Computed values

Within DFT-LDA, ordered Si0.125Ge0.875 (Pmm2) is found to have a computed bandgap of 0.3 eV.
ordered Sc0.375Al0.625N (Pm) was studied in GGA-PBE (remark: doubtful: it includes the strain energy of another functional's geometry), where its formation enthalpy equals -1.4 eV per atom.
Within PET-OMAD-S (machine-learned potential), MoVTa2P4 (Pm) is found to have a volume per atom of 15 Å³/atom.
α-Sn (Fd-3m) was studied in AM05, where its volume per atom equals 35 Å³/atom. Measurements on it find a volume of 34.19 Å³/atom (diffraction).
Within MACE-MPA-0 (machine-learned potential), Ge2Si3C3Sn2 (R3m) is found to have a softest optical mode frequency at q = 0 (negative if unstable) of 25.74 cm-1.
A two-dimensional crystal of MoTaS4 was studied in GGA-PBEsol, where its DOS within ~0.2 eV of E_F equals 0.446 states/eV per atom.
Al3GaAs4 (P3m1) was studied in GGA-PBEsol, where its elastic tensor component C33 equals 148.9 GPa, its elastic tensor component C44 equals 31.59 GPa, its Poisson's ratio ν_H in the Hill approximation equals 0.269, its empirical-model Hv equals 5.902 GPa, its longitudinal wave velocity of the polycrystalline aggregate equals 5.491 km s⁻¹ and its shear sound speed (polycrystalline) equals 3.087 km s⁻¹.
Nb3Te4 (P6_3/m) (-1% strain applied along the [1-100] axis) was studied in WC, where its DOS within ~0.4 eV of E_F equals 0.451 states/eV per atom.
Within HSE06@PBE, SnZrBa2O6 (Fm-3m) ((001) in-plane biaxial strain of +2%, no out-of-plane cell relaxation) is found to have a computed minimum direct band gap of 5.102 eV. When unstrained BaZr0.5Sn0.5O3 (alloy, Pm-3m) is measured, the band gap is 4.2 eV (UV-vis diffuse reflectance at room temperature).
SnCd3Se2Te2 (P4mm) (+1% biaxial strain in the (001) plane) was studied in rev-vdW-DF2, where its DOS within ~0.2 eV of E_F equals 0.246 states/eV per atom, its strain energy per atom equals 1.564 meV per atom and its ⟨σ_∥⟩ (tension positive) equals 1.096 GPa.
AlSc4Y2N7 (Imm2) (+2% strain applied along the [100] axis) was studied in GGA-PBE, where its lattice parameter along the a axis equals 3.298 Å, its lattice parameter b equals 4.609 Å, its c-axis length equals 22.64 Å, its mass density equals 4.657 g/cm3, its average nearest-neighbor distance ⟨d_NN⟩ equals 2.252 Å and its distance from nitrogen to the closest atom in its first coordination shell equals 2.160 Å.
Within r2SCAN meta-GGA, FeSrPO5 (C2) is found to have a largest single-site spin moment (m_max) of 3.910 μB.
SnO (Pmn2_1) was studied in DFT-LDA, where its bulk elastic modulus equals 25 GPa. In the lab, SnO (P4/nmm) shows a bulk modulus of 35 GPa (powder, energy-dispersive X-ray diffraction under pressure).
Within vdW-DF-C09, a two-dimensional crystal of P (isotropic in-plane strain of -0.8%) (remark: without LO-TO splitting) is found to have a highest optical phonon frequency at Γ of 471 cm-1.
stannite HgCu2GeS4 (+0.75% strain applied along the [110] axis) was studied in SevenNet-0+D3(BJ) (machine-learned potential), where its strain energy per atom equals 0.208 meV per atom and its tension-positive uniaxial stress equals 0.455 GPa.
AlRh (R-3m) (in the CoAl lattice) was studied in GGA-PBEsol, where its bulk elastic modulus equals 352 GPa.
TeMoO6 (Amm2) was studied in GGA-PBE (remark: doubtful: it includes the strain energy of another functional's geometry), where its formation enthalpy equals -0.9 eV per atom.
Within SevenNet-l3i5 (machine-learned potential), SrNb2C2 (P2/m) (-2% biaxial strain in the (010) plane) is found to have a strain energy per atom of 11.22 meV per atom and a ⟨σ_∥⟩ (tension positive) of -5.148 GPa.
TaCrO4 (Pmn2_1) was studied in GGA-PBEsol, where its Voigt–Reuss–Hill shear modulus equals 57.71 GPa, its Hill-averaged Young's modulus equals 140.1 GPa and its largest single-site spin moment (m_max) equals 2.276 μB. Experimentally, TaCrO4 (alloy, P42/mnm) has a shear modulus of 107 GPa and a Young's modulus of 268 GPa.
Heusler InNi2Mg ((001) biaxial strain, ε = +0.75%) was studied in AM05, where its DOS at the Fermi level equals 0.572 states/eV per atom, its average band velocity magnitude at E_F equals 6.063 10⁵ m/s, its strain energy per atom equals 0.356 meV per atom and its ⟨σ_∥⟩ (tension positive) equals 0.606 GPa.
Within PET-OMat-S (machine-learned potential), MgCdS2 (R3m) (-1% biaxial strain in the (0001) plane) is found to have a strain energy per atom of 1.407 meV per atom and a ⟨σ_∥⟩ (tension positive) of -0.946 GPa.
CuNa2Si2O6 (P2_1/c) was studied in GGA-PBE, where its largest single-site spin moment (m_max) equals 0.596 μB.
Within r2SCAN meta-GGA, VNbO5 (Cm) is found to have a distance from niobium to the closest atom in its first coordination shell of 1.772 Å and a largest Nb–ligand distance in the first coordination shell of 1.950 Å.
Within PBEsol+D3, Bi2OTe2 (P4/nmm) is found to have a computed bandgap of 0.5 eV.
Within GGA-PBEsol, SnZnCdO4 (Pmma) (-1.5% strain applied along the [001] axis) is found to have a volume per atom of 13 Å³/atom.
Within r2SCAN meta-GGA, ZnSrO2 (Pnma) is found to have a conduction-band effective mass of 0.34 m_e.
Within rVV10, ReTaS4 (P-6m2) is found to have a DOS within ~0.2 eV of E_F of 0.699 states/eV per atom, a spin polarisation near the Fermi level of 6.76 % and a largest single-site spin moment (m_max) of 0.267 μB.
A sheet of ZrSSe was studied in DFT-LDA, where its conduction band minimum below the vacuum level equals 5.4 eV.
O'3-NaNiO2 (C2/m) was studied in GGA-PBE (remark: not the ground state), where its mean distance between the nickel site and the 6 closest atoms equals 2.017 Å.
Sc2SeTe2 (P-6m2) ((0001) biaxial strain, ε = -1%) was studied in RPBE (remark: doubtful), where its DOS within ~0.2 eV of E_F equals 0.046 states/eV per atom.
Within r2SCAN meta-GGA, Sr4Cl5F3 (P-43m) is found to have a conduction-band effective mass of 0.46 m_e.
Sn2InCuO6 (Pmm2) (+1.2% strain applied along the [001] axis) was studied in GGA-PBEsol, where its lattice parameter along the a axis equals 3.421 Å, its lattice parameter b equals 7.906 Å, its c-axis length equals 5.165 Å, its mass density equals 6.083 g/cm3, its average nearest-neighbor distance ⟨d_NN⟩ equals 2.004 Å and its distance from tin to the closest atom in its first coordination shell equals 1.959 Å.